Simulation summary

Hf4AgN2S (No. 187) by DFT-r2SCAN => density of states N(E) averaged over approximately E_F ± 0.2 eV 0.398 states/eV per atom
MgZn4STe4 (I-4) by DFT-r2SCAN (remark: without LO-TO splitting) => highest phonon wavenumber at q = 0 (without LO–TO splitting) 278 cm-1
Mg2CdZn3S6 (No. 156) by BLYP => formation energy from the elements -1.12 eV/atom
CuSiO3 (No. 51), +1.5% uniaxial strain along [010] by rVV10 (remark: not the ground state) => calculated energy gap 0.46 eV [experiment: unstrained CuSiO3 (dehydrated dioptase, R-3): band gap 3.52 eV (powder, 300 K, UV-VIS reflectance)]
L12 AuPd3 by DFT-r2SCAN => density of states N(E) averaged over approximately E_F ± 0.2 eV 1.242 states/eV per atom, mean Fermi speed 2.967 10⁵ m/s
RbNa2SbO4 (No. 121), +3% biaxial strain in the (001) plane by r2SCAN+D3(BJ) => ε_s 6.6
A15 V3Ir (Pm-3n), +3.6% biaxial strain in the (111) plane, other dimensions held by PET-OMAD-S (machine-learned potential) => ΔE vs. the undeformed cell 53.10 meV per atom, mean biaxial stress (tension positive) 16.72 GPa
Sr2Au3Ge (No. 166) by SCAN+rVV10 => formation energy from the elements -0.69 eV/atom
LaInAlGe2 (No. 156), on the lattice of SrInAlGe2 by DFT-PBEsol => mean NN distance 2.735 Å, La-site bond length averaged over the 6 nearest neighbours 3.160 Å
BaTeSe2 (P4mm), +2% biaxial strain in the (001) plane by DFT-HSE06 (remark: doubtful: the k-mesh, or the interpolation on it, may be too coarse) => density of states N(E) averaged over approximately E_F ± 0.2 eV 0.180 states/eV per atom
Zr3S2Se3Te (No. 156) by HSE12s+SOC => calculated energy gap 0.00 eV
LaNi2Si (R-3m) by DFT-r2SCAN => intrinsic resistivity at 300 K 16.1 micro-ohm cm
27R-SiC (R3m) by HSEsol => calculated smallest direct gap 4.157 eV [experiment: SiC (3C, F-43m): smallest direct gap 6.0 eV (298 K)]
Ba3Mn2O5 (No. 71), on the lattice of Ba3Cu2O5 by r2SCAN+rVV10 => density of states N(E) averaged over approximately E_F ± 0.2 eV 0.133 states/eV per atom, spin polarization near the Fermi level 13.14 %, highest spin moment of any atom 3.219 Bohr magnetons
Hf2Pd3Ag (No. 99) by DFT-r2SCAN => 300 K lattice-scattering resistivity in the basal plane 7.965 micro-ohm cm, e-ph resistivity at 300 K (I ∥ c) 12.39 micro-ohm cm, electron-phonon coupling strength λ 0.135, average distance an electron travels between collisions at 300 K 20.82 nm
ordered Hg0.25Zn0.75S (No. 8), at 2 GPa by DFT-PBEsol (remark: without LO-TO splitting) => highest phonon wavenumber at q = 0 (without LO–TO splitting) 344 cm-1
PbHfO3 (No. 148) by DD-RSH-CAM => calculated energy gap 4.62 eV [experiment: PbHfO3 (perovskite, Pbam): band gap 3.4 eV (optical measurement)]
Al3Si2N3O4 (No. 119) by DFT-HSE06 => density of states N(E) averaged over approximately E_F ± 0.4 eV 0.075 states/eV per atom
ScSb2Se2S2Br (No. 12) by r2SCAN+D3(BJ)-ATM (remark: doubtful: it includes the strain energy of another functional's geometry) => formation energy from the elements -1.00 eV/atom
Ga3Al2P3Sb2 (Imm2), -1% biaxial strain in the (001) plane by r2SCAN+D3(BJ) => ΔE vs. the undeformed cell 1.786 meV per atom, mean biaxial stress (tension positive) -1.256 GPa
Mg4NbVAs6 (No. 8) by DFT-r2SCAN => formation energy from the elements -0.42 eV/atom
NaCN (No. 9) by DFT-PBEsol => formation energy from the elements -0.14 eV/atom [experiment: NaCN (III): formation enthalpy -89.8 kJ/mol]
LaAlSn2 (No. 164) by PET-MAD-S 1.6 (machine-learned potential) => bulk modulus B 60 GPa
YbHgSn (No. 186), +2% biaxial strain in the (0001) plane by WC (remark: doubtful) => density of states N(E) averaged over approximately E_F ± 0.2 eV 1.203 states/eV per atom